Computed values

ordered CdAl₁.₅Ga₀.₅Se₄ (C2); HSE; computed smallest direct gap: 2.950 eV; direction-averaged hole mass mh (harmonic mean): 0.467 mₑ
SnTi3S8 (R-3m); HSE06+D3(BJ); computed smallest direct gap: 0.534 eV
KInI₃ (R3); GGA-PBEsol; computed smallest direct gap: 0.792 eV
Al5Ga2P6As (R3m), at 2 GPa; HSE; computed smallest direct gap: 2.860 eV
Li₂HfF₆ (P312); GGA-PBEsol; computed smallest direct gap: 7.390 eV
AgGaO2 (Pna21); HSE; computed smallest direct gap: 1.925 eV; 50th-percentile optical transition energy: 8.907 eV [measured: band gap 2.19 eV (powder)]
PbLiSeF (P4/nmm); r²SCAN; computed smallest direct gap: 1.799 eV
CS₂ (Cmce); rVV10; computed smallest direct gap: 2.670 eV
Mg₃Zn₃Se₅Te (P3m1); BLYP; computed smallest direct gap: 0.885 eV
cyclododecasulfur (S), +3% biaxial strain in the (001) plane; HSE06+D3(BJ); computed smallest direct gap: 3.494 eV
ordered In₀.₇₅Ga₀.₂₅Se (P3m1); DFT-LDA; computed smallest direct gap: 0.172 eV
Pt₅S₅O₃ (Cm); HSEsol; computed smallest direct gap: 1.132 eV